When a neutral vacancy on the Ti sublattice (VTi) (site 2 of 2) in TiSnS2Se2 (P3m1) (48-atom cell, μ_i = μ_i(pure element)) is calculated with r²SCAN+D3(BJ) (remark: doubtful: the cell, or its vacuum, may be too small for this result), the E_f is 6.08 eV.
We ran HSEsol on the (110) surface of Sc8RuCu2 (C2/m) (13.4 Å film) and found that its computed energy band gap is 0.00 eV.
We ran r²SCAN+rVV10 on a 2D form of InAlSe3 and found that its computed largest E_g near the Fermi energy is 1.551 eV and its computed electronic gap between occupied and empty levels is 1.551 eV.
We ran DFT (PBEsol) on a neutral vacancy on the Br sublattice (VBr) in Cs2KCrBr6 (Fm-3m) (30-atom supercell) and found that its net magnetic moment of the simulation cell (spin only) is 10 μB and its maximum spin magnetic moment on a single atom is 3.445 μB.
When a neutral vacancy on the As sublattice (VAs) (next to 3 Os and 6 Zr) in ZrOsAs (P31m) (27-atom supercell) is calculated with r2SCAN meta-GGA, the mean radial shift ⟨Δr⟩ of the defect's first neighbours (negative if inward) is -0.160 Å and the largest displacement magnitude among host-lattice atoms is 0.289 Å.
When Li substituting for Zn (site 2 of 3) in Ca2Zn4Ga3Al (P-4m2) (1 in 16) is calculated with DFT (PBEsol), the energy of substitution is 0.19 eV.
When a (100)-oriented surface of Ni4Zn3Ge (I4/mmm) (3.8 Å thick layer) is calculated with DFT-LDA (remark: doubtful), the density of states within about 0.2 eV of the Fermi energy is 0.582 states/eV per atom.
When a (100)-oriented surface of AgMnO2 (C2/m) (10.7 Å thick layer) is calculated with TM (remark: not the ground state), the computed energy band gap is 0.52 eV. Measurements on bulk AgMnO2 (C2/m) find a band gap of 1.43 eV (powder, indirect optical transition).
We ran DFT (PBEsol) on Hf2WTiO8 (Pm) and found that its density of states within about 0.4 eV of the Fermi energy is 0.395 states/eV per atom, its electron spin polarization in an energy window around E_F is 18.21 % and its maximum spin magnetic moment on a single atom is 0.246 μB.
When a (11-20)-oriented surface of Pt3Ni4 (R3m) (6.6 Å thick layer) is calculated with r2SCAN meta-GGA, the density of states within about 0.2 eV of the Fermi energy is 0.724 states/eV per atom, the electron spin polarization in an energy window around E_F is -50.60 % and the maximum spin magnetic moment on a single atom is 1.248 μB.
When Te-site As (AsTe) (site 2 of 3) in Hf2STe3 (Pm) (1 in every 12 substituted) is calculated with DFT-LDA (remark: doubtful: it includes the strain energy of another functional's geometry), the energy of substitution is 0.77 eV.
We ran LAK on a 2D form of AsP5 (remark: doubtful) and found that its conduction band minimum below the vacuum level is 4.02 eV.
We ran DFT (PBEsol) on strontium metatantalate (C2/m) and found that its average volume per atom is 14.6 A^3/atom. When SrTa2O6 (Pnma) is measured, the volume is 13.12 Å³/atom (diffraction).
We ran r2SCAN meta-GGA on K2CuSb (Cmcm) and found that its a is 10.53 Å, its b-axis lattice constant is 7.927 Å and its c lattice constant is 6.231 Å.
When Ge-site Sn (SnGe) in Heusler MnCo2Ge (1 in every 8 substituted) is calculated with r²SCAN+rVV10, the density of states within about 0.4 eV of the Fermi energy is 0.388 states/eV per atom, the electron spin polarization in an energy window around E_F is 54.02 %, the net magnetic moment of the simulation cell (spin only) is 40.24 μB and the maximum spin magnetic moment on a single atom is 3.280 μB.
We ran SG4 on Ti-site Ta (Ta(Ti)) (next to 6 V) in Ti5V7 (P-3m1) (1 in every 15 substituted) (remark: doubtful: it includes the strain energy of another functional's geometry) and found that its energy of substitution is -0.32 eV.
We ran r²SCAN+D3(BJ) on In2GaTeSe2 (Cm) and found that its computed energy band gap is 0.77 eV.
When La2AuCu (Pmn2_1) is calculated with r2SCAN meta-GGA, the density of states within about 0.2 eV of the Fermi energy is 0.651 states/eV per atom.
We ran DFT-LDA on AuCu2In4 (C2/m) and found that its average volume per atom is 19.6 A^3/atom.
We ran AM05 on a neutral Si vacancy in Mg6La2Si3 (P31m) (66-atom cell) and found that its density of states within about 0.4 eV of the Fermi energy is 0.296 states/eV per atom.
We ran r2SCAN meta-GGA on Mg-site Re (ReMg) (4-fold site) in magnesium orthosilicate (Cmc2_1) (1 in every 12 substituted) (remark: doubtful) and found that its maximum spin magnetic moment on a single atom is 1.647 μB.
When Ti5Ta (P2/m) is calculated with vdW-DF2, the average volume per atom is 18.2 A^3/atom.
We ran DFT (PBEsol) on a neutral Ni-on-Y antisite (site 1 of 2) in YNiP (P63/mmc) (36-atom cell, from the pure elements) and found that its E_f is 4.13 eV.
When the (100) surface of TiIrCoGe (I-4m2) (9.6 Å film) is calculated with vdW-DF-cx (remark: doubtful: it includes the strain energy of another functional's geometry), the surface energy γ is 2.68 J m⁻².